Simulation summary

According to r2SCAN+rVV10, CrSb (space group P63/mmc, #194) (on the lattice of TiSb) has a net magnetization of 1.57 Bohr magnetons per atom. According to DFT-PBE, Sc2AlGaO6 (space group Cm) (+1.2% biaxial strain in the (010) plane) has an average electron effective mass of 0.54 m_0. At the DFT-PBE level, Pd2Ni2GeSi3 (space group Pm, #6) (+3% shear strain between [010] and [100]) shows an average nearest-neighbour interatomic distance of 2.355 Å, a minimum distance from Pd to its nearest neighbors of 2.403 Å and a d_max from Pd to its first coordination shell of 2.904 Å. At the DFT-PBE level, rock-salt MgSe (space group Fm-3m) (+1.2% biaxial strain in the (111) plane) shows a strain energy E_s of 2.329 meV/atom and a mean in-plane stress σ_∥ (positive = tensile) of 1.472 GPa. At the PW91 level, Pt3Zn3AlGe (space group Amm2, #38) (on the lattice of Pt3Zn3AlSn) shows an electronic density of states near the Fermi level (within about 0.2 eV) of 0.346 states/eV per atom. At the PW91 level, Ge2Sn (space group P3m1) (-2.25% biaxial strain in the (0001) plane) shows an electronic density of states near the Fermi level (within about 0.4 eV) of 0.163 states/eV per atom. According to DFT (r2SCAN), VTaSe4 (space group P-6m2, #187) (-3% biaxial strain in the (0001) plane) has an electronic density of states near the Fermi level (within about 0.2 eV) of 0.434 states/eV per atom, a spin polarisation near the Fermi level of -1.92 % and a largest atomic spin magnetic moment of 1.089 μB. According to DFT-PBE, ordered Ga0.2Sc0.8N (space group R-3m, #166) has a bulk modulus B_0 of 199 GPa. At the DFT-PBEsol level, InAl2AsSb2 (space group Cm, #8) (remark: without LO-TO splitting) shows an ω_max(Γ) of 336 1/cm. At the MACE-MPA-0 (machine-learned potential) level, Na2Mn2AsP (space group P4mm, #99) (remark: not the ground state; without LO-TO splitting) shows an ω_max(Γ) of 308 1/cm. According to DFT-PBE, Ti2Si3C5 (space group P3m1, #156) (-0.5% uniaxial strain along [0001]) (remark: doubtful) has an average electron effective mass of 0.92 m_0. At the DFT-PBEsol level, ordered Hf0.25Zr0.75S2 (space group P-43m, #215) shows a V/N of 19.9 A^3/atom. When GaAs (F-43m) is measured, the volume is 22.59 Å³/atom (diffraction). At the PET-OMat-S (machine-learned potential) level, GaAs (space group P63/mmc) shows a V/N of 19.7 A^3/atom. According to DFT (r2SCAN), Pb2NbSnO6 (space group P4mm, #99) has a V/N of 14.5 A^3/atom. According to DFT-PBE, PdCuAuSn (space group Pmm2) (-2.4% biaxial strain in the (100) plane) has a calculated band gap E_g of 0.00 eV. At the rev-vdW-DF2 level, ordered CdS0.5Se0.5 (space group Amm2, #38) shows a V/N of 23.6 A^3/atom.